Calculated properties

Calculations on a (11-20) slab of TlVC2 (No. 160) (3.5 Å thick) with DFT (PBE) yield a mean NN distance of 1.906 Å, a slab thickness between the outermost nuclei of 1.993 Å and a shortest interatomic contact of 1.779 Å.
Calculations on a (010) slab of VW2N3 (No. 38) (8.5 Å thick) with DFT (PBE) yield a surface formation energy of 2.07 J m⁻².
With PBEsol0, we obtain for Sc2GaIn3N6 (No. 12) (remark: doubtful: it includes the strain energy of another functional's geometry) a ScInN2–GaInN2 mixing energy (R-3m endmembers as reference) of 12.26 meV per atom.
Calculations on an isolated sheet of HfSTe (No. 156) (layer number N = 1) with PBE+D3(BJ) yield a D(E) averaged from about 0.2 eV below to about 0.2 eV above EF of 0.225 states/eV per atom.
Calculations on a neutral Cs interstitial in Cs2SnI6 (Fm-3m) (36-atom cell) with r²SCAN+D3(BJ) yield a computed largest gap near EF of 2.530 eV and a computed HOMO-LUMO energy gap ΔEHL of 0.000 eV.
With MACE-MPA-0 (machine-learned potential), we obtain for a (11-20) slab of GaAlO3 (No. 161) (9.9 Å thick) a surface formation energy of 1.57 J m⁻².
Calculations on ZrTiNbN3 (No. 44) with DFT (PBEsol) yield a D(E) averaged from about 0.4 eV below to about 0.4 eV above EF of 0.406 states/eV per atom.
With PBE0@PBE, we obtain for Zr2SiGeO8 (No. 5) a computed largest gap near EF of 6.974 eV and a computed HOMO-LUMO energy gap ΔEHL of 6.974 eV.
Experimentally, BN (P63mc) has a formation enthalpy of -262 kJ/mol, or -1.36 eV/atom (w-BN (wurtzitic), 298 K, derived from measured w-BN to h-BN transformation enthalpy, differential scanning calorimetry). With DFT (PBE), we obtain for w-boron nitride (No. 186) (remark: doubtful: it includes the strain energy of another functional's geometry) a heat of formation of -1.22 eV atom⁻¹.
Calculations on a neutral Si vacancy (site 1 of 2) in NbTi3Si4 (Pmmm) (under +1% of biaxial strain in the (001) plane (on the ordered crystal's own axes), 32-atom cell) with DFT (PBEsol) yield a D(E) averaged from about 0.4 eV below to about 0.4 eV above EF of 0.675 states/eV per atom.
In experiments on CsSnI3 (Pnma), the volume is 43.59 Å³/atom (300 K, diffraction). With DFT (PBEsol), we obtain for alpha-cesium tin triiodide (No. 221) an average volume per atom of 46.7 Å³/atom.
Calculations on the (11-20) surface of InGaP2 (P3m1) (8.1 Å film) with DFT (PBE) yield an E_vac − E_CBM of 3.77 eV.
Calculations on the point defect Se_Hg^× in Cd2HgS2Se (No. 156) ((0001) biaxial strain ε = +1.6% (indexed on the ordered crystal's axes), 24 atoms per cell, elemental reference states) with MACE-MPA-0 (machine-learned potential) yield a formation energy E_f of 1.43 eV.
With DFT (PBE), we obtain for ordered Hf0.5Zr0.5N (No. 187) a D(E) averaged from about 0.2 eV below to about 0.2 eV above EF of 0.250 states/eV per atom and a ⟨vF⟩ of 6.470 10⁵ m/s.
In the lab, Mn2V2O7 (alpha, triclinic, P-1) shows an ordered moment of 5.19 μB (single crystal, for Mn, 4 K, single-crystal neutron diffraction refinement). With HSE06 hybrid DFT, we obtain for manganese(II) pyrovanadate (No. 12) a maximum site-projected spin moment of 3.860 μB.
With PBE+D3(BJ), we obtain for the point defect V_O^× (site 3 of 6) in InGaAl2O6 (No. 8) (relative to the pure elements, supercell of 30 atoms) (remark: doubtful: it includes the strain energy of another functional's geometry) a formation energy E_f of 3.77 eV.
Calculations on BaPbSr2Hf4O12 (I4/mmm) with DFT (PBE) yield a density of 8.174 g/cm^3, a mean NN distance of 2.246 Å, a lattice parameter a of 5.894 Å, a c-axis lattice parameter of 16.68 Å, a mean interatomic distance between barium and its 12 nearest neighbouring atoms of 2.974 Å and a mean interatomic distance between lead and its 12 nearest neighbouring atoms of 2.970 Å.
With DFT-LDA, we obtain for a (11-20) slab of ordered Ga0.5Al0.5N (No. 156) (9.5 Å thick) an E_vac − E_CBM of 3.92 eV.
With DFT (PBE), we obtain for the point defect Fe_Zn in ordered Mg0.5Zn0.5O (No. 31) (site fraction 1/8) a total spin moment ms of the cell of 4.074 μB and a maximum site-projected spin moment of 3.533 μB.
With MACE-MPA-0 (machine-learned potential), we obtain for the point defect Cl_S (next to 2 Cd and 2 Hg) in Cd2HgS3 (No. 8) (site fraction 1/15) a ΔE_sub of -0.58 eV.
With DFT (PBEsol), we obtain for a (010) slab of ordered Hf0.5Ti0.5Si (No. 11) (9.2 Å thick) a work function of 3.79 eV.
Calculations on W3Ge2Si4 (No. 139) with PET-OMat-S (machine-learned potential) yield a bulk modulus B of 197 GPa.
Calculations on the point defect V_Si^× (4-fold site) in Ge2SiN4 (No. 160) (relative to the pure elements, supercell of 28 atoms) with DFT-LDA (remark: doubtful: it includes the strain energy of another functional's geometry) yield a formation energy E_f of 10.10 eV.
Calculations on ordered In0.8Ga0.2Te (No. 12) with DFT (PBEsol) yield a lattice parameter a of 14.26 Å, a lattice parameter b of 4.292 Å, a c-axis lattice parameter of 10.54 Å, a density of 6.907 g/cm^3, a mean NN distance of 3.013 Å and a lattice angle β of the conventional cell of 119.6 degrees.
With r²SCAN+rVV10, we obtain for an isolated sheet of MoReS3Se (No. 6) (layer number N = 1) a D(E) averaged from about 0.2 eV below to about 0.2 eV above EF of 0.526 states/eV per atom.
Experiment gives SiO2 (quartz, P3121) a mean surface energy of 0.78 J/m² (powder). Calculations on a (0001) slab of alpha-quartz silicon dioxide (No. 154) (5.5 Å thick) with SevenNet-0+D3(BJ) (machine-learned potential) yield a surface formation energy of 2.45 J m⁻².
In experiments on NiSi (Pnma), the volume is 12.10 Å³/atom (diffraction). With PET-MAD-S 1.6 (machine-learned potential), we obtain for B20 nickel monosilicide (No. 198) an average volume per atom of 11.2 Å³/atom.
With r2SCAN meta-GGA, we obtain for LuSc3Os8 (No. 156) a D(E) averaged from about 0.4 eV below to about 0.4 eV above EF of 0.846 states/eV per atom and a LuOs2–ScOs2 mixing energy (P63/mmc endmembers as reference) of 1.835 meV per atom.
With PET-MAD-S 1.6 (machine-learned potential), we obtain for the point defect Pb_Sb in SbI4 (No. 74) (site fraction 1/6) (remark: doubtful: it includes the strain energy of another functional's geometry) a ΔE_sub of -0.72 eV.
With HSEsol, we obtain for the point defect Fe_Al in In2AlGaP2As2 (No. 42) (site fraction 1/4) a computed largest gap near EF of 0.802 eV, a computed HOMO-LUMO energy gap ΔEHL of 0.802 eV, a total spin moment ms of the cell of 5 μB and a maximum site-projected spin moment of 3.692 μB.
With WC, we obtain for Cu2Zn (No. 139) a D(E) averaged from about 0.2 eV below to about 0.2 eV above EF of 0.297 states/eV per atom.
With DFT (PBE), we obtain for a (11-20) slab of LuScSbBi (No. 160) (8.6 Å thick) a mean NN distance of 2.933 Å, a slab thickness between the outermost nuclei of 7.024 Å and a shortest interatomic contact of 2.844 Å.